r²SCAN run on wurtzite ZnS (space group P63mc), Br substituting for S, under -0.5% of biaxial strain in the (0001) plane, 25% Br (remark: doubtful) finished: net spin magnetic moment per cell = 0.246 μ_B, maximum local spin moment = 0.051 μ_B
r²SCAN run on Br7Cl2Cs3P2 (space group No. 8) finished: harmonic mean of the directional hole effective masses = 1.159 mₑ, mixing energy relative to Cs3P2Cl9 and Cs3P2Br9 in the P-3m1 structure = 1.871 meV per atom
LDA run on Ge2SSe, neutral vacancy on the S sublattice in a sheet, 32-atom supercell (remark: doubtful) finished: ionisation energy = 4.46 eV
GGA-PBEsol run on columbite O2Ti, (001) slab, 9.8-Å-thick slab finished: ionisation energy = 7.01 eV [measured: O2Ti (P42/mnm): ionisation energy 7.36 eV (single crystal, (001) face, photoelectron spectroscopy)]
SCAN run on α-Ga2O3 (space group R-3c), (0001) surface, 6.7 Å film finished: ionisation energy = 7.30 eV
PBE+D3(BJ) run on Cu2Al3 (space group C2/m), (010) surface, 8.7 Å film (remark: doubtful: it includes the strain energy of another functional's geometry) finished: surface energy σ = 1.63 J/m²
LDA run on ScAlN2 (scandium aluminum nitride) (space group No. 59), (010) slab, 8.7-Å-thick slab finished: electron affinity χ = 3.28 eV
rSCAN run on CNNbZr (space group No. 123), (110) slab, 9.1-Å-thick slab (remark: doubtful: it includes the strain energy of another functional's geometry) finished: surface energy σ = 1.39 J/m²